Calculated properties

We ran PET-OMAD-S+D3(BJ) (machine-learned potential) on monoclinic C7H3F2N [P21/m, monoclinic] and found that its V/N is 11 A^3/atom. When it is measured, the volume is 11.80 Å³/atom (172 K, diffraction).

When Cd2MgZn3S6 [Pm] is calculated with r²SCAN, the unit cell dimension a is 6.842 Å, the cell parameter along the b axis is 3.945 Å, the unit-cell parameter c is 10.02 Å, the mass density is 4.020 g/cm³, the mean nearest-neighbour (NN) spacing is 2.384 Å and the lattice parameter β (conventional cell) is 103.1 degrees.

We ran r²SCAN on tetragonal Ta2B [I4/mcm, tetragonal] (remark: doubtful: two programs disagree under PBEsol) and found that its n(589 nm) is 3.780, its extinction coefficient κ (λ = 589 nm) is 2.675 and its extinction coefficient κ (λ = 193 nm) is 2.036.

When orthorhombic MoTiN2 [Pmm2, orthorhombic] is calculated with PET-MAD-S 1.6 (machine-learned potential), the lowest optical-branch frequency at the BZ center (negative for an imaginary mode) is 244.3 cm⁻¹.